Simulation summary

[HSEsol] Ge₂CdBr₆ (space group P3̄1m): theoretical band-gap energy = 3.2 eV
[rev-vdW-DF2] TaW₃Se₈ (space group Imm2), +1.5% axial strain along [100] at fixed cross-section: N(E) within ~0.4 eV of E_F = 0.302 states/eV per atom, elastic strain energy = 2.408 meV per atom, applied uniaxial stress (σ > 0 for tension) = 2.567 GPa
[PET-OMAD-S (machine-learned potential)] In3AlSb3P (space group P3m1): bulk modulus B_0 = 47 GPa
[HSE06] Cd₃MgS₂Se₂ (space group Cmmm), under uniaxial strain of +0.5% in the [010] direction: theoretical band-gap energy = 0.5 eV
[PET-OMAD-S+D3(BJ) (machine-learned potential)] InGa₂S₃ (space group C2/m): volume per atom = 21 Å3/atom
[MACE-MPA-0 (machine-learned potential)] Ti3NbO8 (space group Cmmm) (remark: without LO-TO splitting): highest Γ-point phonon frequency = 620 cm⁻¹
[r2SCAN] Au₅Bi (space group P2/m) (remark: without LO-TO splitting): highest Γ-point phonon frequency = 118 cm⁻¹
[PBEsol] MnNiGa4 (space group P4/mmm): formation energy from the elements = -0.2 eV/atom
[r2SCAN] In3Ga2As3Sb2 (space group I-4m2): volume per atom = 29 Å3/atom
[r2SCAN+D3(BJ)] MgAs₄O₈ (space group P1̄): volume per atom = 14 Å3/atom
[HSE06+D3] IBr₃ (space group P1̄): first-shell I bond distance (max.) = 2.877 Å
[PBEsol] NbCo₂Sb (space group Fm3̄m): N(E) within ~0.2 eV of E_F = 1.377 states/eV per atom, average electron speed at the Fermi level = 1.927 10⁵ m/s, spin polarization ratio near the Fermi energy = -37.85 %, largest local magnetic moment (spin contribution) = 0.264 μ_B
[r2SCAN+SOC] AgAlS₂ (space group Pna2₁), under uniaxial strain of +1.5% in the [001] direction: volume per atom = 21 Å3/atom [experimental value: unstrained AgAlS2 (P3m1): volume = 18.14 Å³/atom (diffraction)]
[PET-OMat-S (machine-learned potential)] Hf₂IrAl₅ (space group C2/m): volume per atom = 17 Å3/atom
[r2SCAN] CrS (space group P6₃/mmc), +2.4% biaxial strain parallel to (0001): magnetic moment per atom = 0.0 μ_B/atom
[r2SCAN] Zr₄N₃ (space group Cmmm), +1.2% biaxial strain parallel to (001): N(E) within ~0.2 eV of E_F = 0.406 states/eV per atom, elastic strain energy = 4.954 meV per atom, average in-plane stress (tensile positive) = 4.879 GPa
[SevenNet-0 (machine-learned potential)] Sc₂PSbO₈ (space group Cmmm): G_H = 95.49 GPa, Young's modulus (Voigt–Reuss–Hill average) = 243.5 GPa, isotropic Poisson ratio (VRH) = 0.275, longitudinal acoustic velocity (polycrystalline average) = 8.091 km s⁻¹, aggregate shear-wave velocity V_S = 4.508 km s⁻¹, Debye temperature from elastic constants = 673.7 K
[HSE06] InGa₅AsBi₅ (space group P3m1), in the InGa₅AsSb₅ lattice: theoretical band-gap energy = 0.0 eV
[evGW0@r2SCAN] Cs₂LiMnH₆ (space group P3̄m1): theoretical band-gap energy = 2.6 eV
[r2SCAN+rVV10] YbFe₂Ge₂ (space group I4/mmm), spins antiparallel between neighbouring (110) planes: magnetic moment per atom = 0.0 μ_B/atom
[MVS] W₂Co₃Ni₃ (space group R32), +1.5% biaxial strain parallel to (0001): N(E) within ~0.2 eV of E_F = 0.774 states/eV per atom
[PBEsol] Ta₅CN₄ (space group R3̄m), under an applied pressure of 3 GPa: volume per atom = 11 Å3/atom
[vdW-DF-C09] HfSnVS6 (space group P312): formation energy from the elements = -1.1 eV/atom
[r2SCAN] Zr3Mo5 (space group Im-3m): volume per atom = 18 Å3/atom